First-principles data

At the GGA-PBE level, a sheet of CrI3 shows an ionization potential of 5.64 eV.

At the MACE-MPA-0 (machine-learned potential) level, WTiO4 (space group Cmmm) (remark: doubtful: it relaxed to a cell whose proportions differ from the given one's by over 8%) shows a volume of 11.6 Å³/atom.

At the PBE+D3(BJ) level, ordered InP0.625As0.25Sb0.125 (space group R3m) (remark: doubtful: it includes the strain energy of another functional's geometry) shows a formation energy of -0.14 eV/atom.

According to rVV10, α-GeSe (remark: without LO-TO splitting) has a highest zone-center phonon of 209 cm-1. Experiment gives GeSe (gamma, hexagonal layered, P63mc) a highest zone-centre phonon of 269 cm⁻¹ (Raman spectroscopy).

At the GGA-PBEsol level, MgZrCl3 (space group Cmcm) shows a calculated band gap of 0.00 eV.

At the GGA-PBEsol level, In4CN3 (space group Pm-3m) (at the lattice parameters of Zr4CN3) shows a bulk modulus of 223 GPa.

According to GGA-PBE, CoCuAl3 (space group P3m1) has a density of states within about 0.2 eV of the Fermi level of 0.281 states/eV per atom.

At the PET-OMat-S (machine-learned potential) level, CrNbCN (space group R3m) shows a volume of 10.1 Å³/atom.

According to GGA-PBEsol, MgSnN2 (space group P-6m2) has a density of 5.513 g/cm³, a mean distance to the nearest neighbour of 2.134 Å, a lattice constant a of 3.696 Å, a lattice constant c of 4.354 Å and a mean distance from the Sn site to its 5 nearest neighbours of 2.151 Å.

According to GGA-PBE, ordered NbAs0.5P0.5 (space group Imm2) ((001)-plane biaxial strain: +2%) has a volume of 17.2 Å³/atom.

According to r2SCAN+rVV10, CsCl-type CoFe (at p = 3 GPa) has a density of states within about 0.2 eV of the Fermi level of 0.360 states/eV per atom, a mean Fermi velocity of 6.412 10⁵ m/s, a spin polarisation near the Fermi level of -29.36 % and a largest spin moment on one atom of 3.012 μB. Measurements on CoFe (ordered CsCl type, Pm-3m) at ambient pressure find an ordered moment of 3.05 μB (for Fe, approximate).

According to HSE06@PBE, Ag2ZnSnS4 (space group I-42m) has a calculated band gap of 1.22 eV.